First-principles data

Formula  Space group  System  Method  Result  lab value
ZnAu2F8  P21/c  Mg substituting for Zn, 1 in 4  PBE0  theoretical maximum bandgap in the neighbourhood of the Fermi energy 4.737 eV; theoretical gap between the highest occupied and lowest unoccupied levels 4.737 eV  -
B5N4P  I-4m2  -  mBJ  theoretical maximum bandgap in the neighbourhood of the Fermi energy 1.401 eV; theoretical gap between the highest occupied and lowest unoccupied levels 1.401 eV  -
ScIn2GaN4 (scandium indium gallium nitride)  R3m, No. 160  point defect Cd_In (site 2 of 2), 1 in 8  r²SCAN+rVV10  theoretical maximum bandgap in the neighbourhood of the Fermi energy 1.577 eV; theoretical gap between the highest occupied and lowest unoccupied levels 0.000 eV  -
Zn2SiO5  Imm2  Ga substituting for Si, 1 in 4  r²SCAN+D4  theoretical maximum bandgap in the neighbourhood of the Fermi energy 2.785 eV; theoretical gap between the highest occupied and lowest unoccupied levels 0.000 eV  -
GaAl3Sb4 (gallium aluminum antimonide)  Pm, No. 6  point defect Si_Ga, 1 in 4  HSE06  theoretical maximum bandgap in the neighbourhood of the Fermi energy 0.911 eV; theoretical gap between the highest occupied and lowest unoccupied levels 0.000 eV  -
Ca3NSb  P6_3/mmc, No. 194  point defect Se_Sb, 1 in 6  r2SCAN  theoretical maximum bandgap in the neighbourhood of the Fermi energy 1.061 eV; theoretical gap between the highest occupied and lowest unoccupied levels 0.000 eV  -
CsCuBr3  I4/mmm  neutral Br vacancy (site 2 of 2), 30-atom cell  HSE06  theoretical maximum bandgap in the neighbourhood of the Fermi energy 1.938 eV; theoretical gap between the highest occupied and lowest unoccupied levels 0.294 eV; net μ_spin per cell 1 μ_B; largest atomic spin magnetic moment 0.503 μ_B  undoped CsCuBr3 (orthorhombic, face-sharing octahedral dimers, C2221): band gap = 1.8 eV (powder, 300 K, diffuse reflectance UV-Vis)
KAuO2 (potassium gold oxide)  Cmcm, No. 63  point defect Li_i⁰, 48-atom cell  PBE0  theoretical maximum bandgap in the neighbourhood of the Fermi energy 2.552 eV; net μ_spin per cell 1 μ_B; largest atomic spin magnetic moment 0.119 μ_B  -
Na3Ca3AlAs4 (sodium calcium aluminum arsenide)  P6_3mc, No. 186  point defect P_As (4-fold site), 1 in 16  HSE06  theoretical maximum bandgap in the neighbourhood of the Fermi energy 1.654 eV; theoretical gap between the highest occupied and lowest unoccupied levels 1.654 eV  -
Ca3AsP2  P-62m, No. 189  point defect V_P⁰, 36-atom cell  HISS  theoretical maximum bandgap in the neighbourhood of the Fermi energy 0.832 eV; net μ_spin per cell 1 μ_B; largest atomic spin magnetic moment 0.095 μ_B  -
cubic Zr3N4  -  point defect K_Zr, 1 in 12  HSE06  theoretical maximum bandgap in the neighbourhood of the Fermi energy 1.892 eV; theoretical gap between the highest occupied and lowest unoccupied levels 0.000 eV  undoped Zr3N4 (cubic Th3P4 type, I-43d): band gap = 1.6 eV (direct; spectroscopy combined with theory, soft X-ray spectroscopy)
Mo3S5Te  -  2D sheet  GW (G0W0@r²SCAN)  theoretical maximum bandgap in the neighbourhood of the Fermi energy 2.349 eV; theoretical gap between the highest occupied and lowest unoccupied levels 2.349 eV  -